DFT (PBEsol) predicts that rhombohedral AgPSe2 (R-3m, rhombohedral) has a volume of 19.3 Å³ per atom.
PET-OMat-S (machine-learned potential) gives tetragonal Ru2Cu3PtAl6 (P4/mmm, tetragonal) a volume of 13.6 Å³ per atom.
r2SCAN meta-GGA predicts that tetragonal Zr5S4 (I4/m, tetragonal) (biaxially strained by +1.5% in the (001) plane) has a volume of 20.9 Å³ per atom.
HISS predicts that orthorhombic Hf2WNi4Ge4 (Immm, orthorhombic) has a volume of 14.0 Å³ per atom.
DFT (PBEsol) predicts that tetragonal KAlSe2 (I4/mcm, tetragonal) (biaxially strained by +1.2% in the (001) plane) has a volume of 25.9 Å³ per atom.
rVV10 predicts that VPtSSe3 (P3m1) has a volume of 21.1 Å³ per atom.
DFT-LDA gives tetragonal Zr2Pd2InBi (I-42d, tetragonal) a volume of 21.2 Å³ per atom.
HSE12 predicts that hexagonal Pd5AuSn3 (P63/mcm, hexagonal) (at a pressure of 7.5 GPa) has a volume of 16.2 Å³ per atom.
r2SCAN meta-GGA predicts that tetragonal Sr2B2SiO7 (P-421m, tetragonal) has a volume of 11.2 Å³ per atom.
DFT (PBEsol) gives orthorhombic MoRu3Ni2 (Amm2, orthorhombic) (-2% axial strain in the [100] direction) a volume of 12.7 Å³ per atom.
r2SCAN meta-GGA gives orthorhombic VFeIrNi (Pmmm, orthorhombic) (biaxially strained by +1% in the (001) plane) (remark: doubtful) a volume of 12.6 Å³ per atom.
MACE-MPA-0 (machine-learned potential) predicts that orthorhombic Fe2PtCo3Ir2 (Pmmm, orthorhombic) has a volume of 12.9 Å³ per atom.
CHGNet 0.3.0 (machine-learned potential) gives rhombohedral Pb4SnS2Se3 (R-3m, rhombohedral) (biaxially strained by -1% in the (0001) plane) a volume of 28.3 Å³ per atom.
HSE06 hybrid DFT predicts that cubic ScIr2Al (Fm-3m, cubic) has a volume of 14.8 Å³ per atom.
HSE06 hybrid DFT gives rhombohedral LiCrTe2 (R-3m, rhombohedral) a volume of 29.1 Å³ per atom.
r2SCAN meta-GGA predicts that rhombohedral SnPb4Se5 (R-3m, rhombohedral) (-1.2% axial strain in the [1-100] direction) has a volume of 28.9 Å³ per atom.
PET-OMat-S (machine-learned potential) gives Ti2W5 (C2/m) (+0.8% uniaxial strain along [010]) a volume of 16.2 Å³ per atom.
MACE-MPA-0 (machine-learned potential) gives monoclinic Zn4CoIr7 (C2, monoclinic) a volume of 14.0 Å³ per atom.
MACE-MPA-0 (machine-learned potential) predicts that cubic PtCu3Al4 (Im-3m, cubic) has a volume of 13.6 Å³ per atom.
Experimentally, Ni (Fm-3m) has a volume of 10.94 Å³/atom (293 K, diffraction). PET-OMat-S (machine-learned potential) predicts that rhombohedral Ni (R-3m, rhombohedral) has a volume of 10.8 Å³ per atom.
BEEF-vdW predicts that trigonal PbBeZn2Te4 (P3m1, trigonal) has a volume of 32.0 Å³ per atom.
Measurements on K2TeBr6 (Fm-3m) find a volume of 34.47 Å³/atom (diffraction). HSE06 hybrid DFT predicts that K2TeBr6 (I4/m) has a volume of 35.7 Å³ per atom.
DFT (PBEsol) predicts that Pd7Cd (Fm-3m) (+2.4% biaxial strain in the (110) plane) has a volume of 15.4 Å³ per atom.
r2SCAN meta-GGA predicts that tetragonal BaWO4 (I41/amd, tetragonal) has a volume of 19.3 Å³ per atom.
r2SCAN meta-GGA gives cubic Sr3ZnO4 (Pm-3m, cubic) a volume of 15.7 Å³ per atom.
SOGGA11 gives Ba2Pt2Au2BiAsSb2 (Pm) a volume of 25.1 Å³ per atom.
MACE-MPA-0 (machine-learned potential) predicts that tetragonal Nb3Si2 (P4/mbm, tetragonal) (biaxially strained by +0.8% in the (100) plane) has a volume of 15.8 Å³ per atom.
MACE-MPA-0 (machine-learned potential) gives hexagonal ordered ZrRhGa0.5Al0.5 (P-6m2, hexagonal) a volume of 17.1 Å³ per atom.
DFT (PBEsol) predicts that monoclinic ordered Hf0.5Zr0.5SnO4 (Pm, monoclinic) has a volume of 11.6 Å³ per atom.
DFT (PBEsol) gives LuSeH (P-6m2) a volume of 15.0 Å³ per atom.
r2SCAN meta-GGA gives rhombohedral ordered Mg0.25Cd0.25Hg0.5Se (R3m, rhombohedral) (R3m ordering, 20% unlike pairs) a volume of 28.6 Å³ per atom.
r2SCAN+SOC gives rhombohedral SrTiH4 (R-3m, rhombohedral) (at a pressure of 4 GPa) a volume of 10.2 Å³ per atom.